Computed values

| crystal | space group | case | theory | energy above the Pourbaix hull at pH = 7 and E = 1.23 V [eV atom⁻¹] | proportion of atoms other than O and H forming aqueous or gaseous species at 1.23 V and pH 7 [%] | volume of O-bearing solid corrosion products normalized to the volume of material consumed (pH 7, 1.23 V) |
|---|---|---|---|---|---|---|
| Rb2ZrO3 | Cmcm | pH: 7 | a Pourbaix diagram (r²SCAN+rVV10, with tabulated energies of ions and oxides) | 0.60 | 67 | 0.3 |
| cobalt monoboride | Cmcm | pH: 7 | a Pourbaix diagram (r²SCAN, with tabulated energies of ions and oxides) | 4.48 | 50 | 2.0 |